Simulation summary

Calculations on the lithium niobium oxide LiNbO2 (space group P6_3/mmc, No. 194) (-2% uniaxial strain parallel to [11-20]) with r2SCANh yield a calculated minimum direct band gap of 2.252 eV.
Calculations on the copper selenide Cu2Se (space group Pn-3m, No. 224) with r2SCAN0 yield a calculated minimum direct band gap of 3.844 eV. When Cu2Se (fluorite, Fm-3m) is measured, the band gap is 1.2 eV (300 K, direct, uncertain).
Calculations on ordered Sr0.25Ca0.75S (space group P4/mmm, No. 123) with PBEsol yield a calculated minimum direct band gap of 2.183 eV.
Calculations on ordered Ge0.25Si0.75 (space group P3m1, No. 156) (-2.4% isotropic strain within the (0001) plane) with HSE06 yield a calculated minimum direct band gap of 1.752 eV.
Calculations on Al3PAs2 (space group P3m1) (+1.6% biaxial strain in the (0001) plane) with DD-r2SCANH yield a calculated minimum direct band gap of 2.986 eV.
Calculations on zinc-blende AlAs (space group F-43m) (+3% shear strain between [001] and [110]) with RS-DDH yield a calculated minimum direct band gap of 2.644 eV. As measured, unstrained AlAs (F-43m) has a smallest direct gap of 3.13 eV.
Calculations on Zn6Se5Te (space group P3m1) with HSE06 yield a calculated minimum direct band gap of 1.476 eV.
With RS-DDH, we obtain for α-quartz SiO2 (+2.25% [1-100]/[0001] shear strain) a calculated minimum direct band gap of 10.43 eV. As measured, unstrained SiO2 (P42/mnm) has an optical gap of 8.75 eV (single crystal, 290 K, optical absorption threshold).